crystal; space group; system; method; remark; result; expt.
delafossite PtCoO₂; -; uniaxially strained by -3% along [1-100]; MACE-MPA-0 (machine-learned potential); -; "elastic strain energy 4.924 meV per atom; uniaxial stress (tension positive) -5.196 GPa"; -
BaFePtO₆; P-31c, trigonal; non-spin-polarized; r²SCAN; -; "average DOS within approximately ±0.4 eV of the Fermi level 0.677 states/eV per atom; energy difference E − E(FM start) 888.9 meV per Fe atom"; -
BaCaPb; Pnma, orthorhombic; under 4 GPa pressure; BLYP; -; calculated bandgap 0.21 eV; -
YScAu₂Sn₂; P3m1, trigonal; -; PET-MAD-S 1.6 (machine-learned potential); -; cell volume per atom 22.5 A^3/atom; -
La₂AlSi₂; Immm, orthorhombic; -; r2SCAN+SOC; -; ΔHf -0.69 eV atom⁻¹; -
Ca₂ScSbO₆; Fm-3m, cubic; -; HSE; -; calculated smallest valence-to-conduction band gap at the same k-point 5.593 eV; -
delta′-niobium mononitride; -; under 1.5 GPa pressure, NiAs-type starting geometry; vdW-DF2; -; "average DOS within approximately ±0.2 eV of the Fermi level 0.335 states/eV per atom; Fermi-surface average of vF 4.139 10⁵ m/s; ΔH relative to P63/mmc -38.77 meV per atom"; -
HfTa₂SiC₄; P3m1, trigonal; -; LAK; -; cell volume per atom 13.8 A^3/atom; -
Sn₃Ge₄Si₃; Imm2, orthorhombic; -; N12; doubtful: it includes the strain energy of another functional's geometry; ΔHf 0.11 eV atom⁻¹; -
Na₂I₃BrF₂; I4mm, tetragonal; -; HISS; -; electron effective mass 1.05 m_0; -
Zr₂PtNi₃In₂; P-4m2, tetragonal; -; GGA-PBEsol; -; cell volume per atom 15.8 A^3/atom; -
Ca₂ZnAsSb; Cmc2₁, orthorhombic; -; r²SCAN; -; cell volume per atom 25.7 A^3/atom; -
GeSc2S4; C2/m; on the lattice of GeIn2S4; vdW-DF-cx; -; calculated bandgap 0.68 eV; -
Sc₅Cu₄Al; P4/mmm, tetragonal; -; r²SCAN; -; "elastic constant C33 128.9 GPa; elastic constant C44 61.35 GPa; Poisson's ratio νH in the Hill approximation 0.287; longitudinal sound speed in the polycrystalline material 5.638 km s⁻¹; S-wave velocity of the polycrystalline material 3.080 km s⁻¹; θD from elastic constants 394.2 K"; -
indium sesquioxide; Cmc2₁, orthorhombic; -; GW (G0W0@HSE06); -; calculated smallest valence-to-conduction band gap at the same k-point 3.449 eV; In2O3 (cubic bixbyite, Ia-3): band gap 2.7 eV (single crystal, photoemission)
SrVI₄; P2/m, monoclinic; -; LDA; -; maximum site-projected spin moment 2.511 μB; -
Mn₄SnC₂As; P-6m2, hexagonal; -; LDA; not the ground state; cell volume per atom 11.1 A^3/atom; -
Ge2Si3; Imma; -; HSE; -; calculated bandgap 0.99 eV; -
SbTeSe₄; P2/m, monoclinic; -; r2SCAN+D3(BJ); -; average DOS within approximately ±0.4 eV of the Fermi level 0.344 states/eV per atom; -
antimony arsenide; Imm2, orthorhombic; -; PBEsol+D3(BJ); -; calculated bandgap 0.00 eV; SbAs (R3m): band gap 0 eV (metallic, no gap)
cadmium tin arsenide; Amm2, orthorhombic; -; r²SCAN; -; average DOS within approximately ±0.4 eV of the Fermi level 0.171 states/eV per atom; -
B1 yttrium mononitride; -; (111) biaxial strain, ε = -0.5%; GGA-PBEsol; doubtful: the gap is so narrow that the bands may be crossed or inverted; calculated smallest valence-to-conduction band gap at the same k-point 0.414 eV; unstrained YN (Fm-3m): smallest direct gap 1.45 eV (powder, optical absorption edge)
K2NiF4-type calcium orthogermanate; -; ε_biax = +1.5% in the (100) plane, all other strains zero; r²SCAN; -; "directionally averaged hole effective mass (harmonic mean) 1.319 m_0; median energy of optical transitions 9.560 eV; elastic strain energy 5.469 meV per atom; direction-averaged in-plane stress σip (positive for tension) 5.385 GPa"; -
KMn₂Cl₇; Cmmm, orthorhombic; -; HSE; "not the ground state; doubtful"; directionally averaged hole effective mass (harmonic mean) 1.781 m_0; -
Hg4SnS5; R-3m; -; r²SCAN; -; cell volume per atom 21.7 A^3/atom; -
Pb₄Sn₂S₃Se₃; Cm, monoclinic; (100) biaxial strain, ε = -1%; GGA-PBEsol; -; "elastic strain energy 1.173 meV per atom; direction-averaged in-plane stress σip (positive for tension) -0.717 GPa"; -
Mo₃Zn; Pm-3n, cubic; -; HSE; -; cell volume per atom 14.8 A^3/atom; -
CrPt₄; P-1, triclinic; (100) biaxial strain, ε = -2.4%; LDA; -; net spin moment 0.00 μB/atom; -
Mg₅PdIn₂; I4/mmm, tetragonal; (001) biaxial strain, ε = +1%; optB88-vdW; doubtful; average DOS within approximately ±0.2 eV of the Fermi level 0.330 states/eV per atom; -
Hf₂TlC; P6₃/mmc, hexagonal; -; GGA-PBEsol; -; average DOS within approximately ±0.2 eV of the Fermi level 0.250 states/eV per atom; -
CuVAl; I4mm, tetragonal; -; MACE-MPA-0 (machine-learned potential); -; "elastic constant C44 116.4 GPa; Poisson's ratio νH in the Hill approximation 0.336; longitudinal sound speed in the polycrystalline material 6.071 km s⁻¹; S-wave velocity of the polycrystalline material 3.018 km s⁻¹; θD from elastic constants 428.9 K"; -
CaCdPH; R-3m; -; r²SCAN; -; lowest zone-centre optic mode frequency (negative when imaginary) 72.37 cm⁻¹; -